Simulation summary

| crystal | symmetry | expt. | method | average volume per atom [Å^3/atom] |
|---|---|---|---|---|
| Ba6PuO8 (barium plutonium oxide) | Fm-3m, No. 225 | - | r²SCAN | 21.5 |
| Zr2MoO6 (zirconium molybdenum oxide) | P-1, No. 2 | - | HSE06 | 11.2 |
| Rb2Cu2Cl5 | Pnma | - | HSE06 | 32.8 |
| CaTiF6 (calcium hexafluorotitanate) | Fm-3m, No. 225 | CaTiF6 (R-3m): volume 16.99 Å³/atom (diffraction) | r²SCAN | 17.5 |
| PaV3O6 | R3 | - | r²SCAN | 11.5 |
| PbS3 (lead sulfide) | Aea2, No. 41 | - | r2SCAN+rVV10 | 24.5 |
| Ca2YMn3O9 (calcium yttrium manganese oxide) | Pnma, No. 62 | - | r2SCAN+U | 10.7 |
| V8O (vanadium oxide) | P42/mnm, No. 136 | - | HSE06 | 12.6 |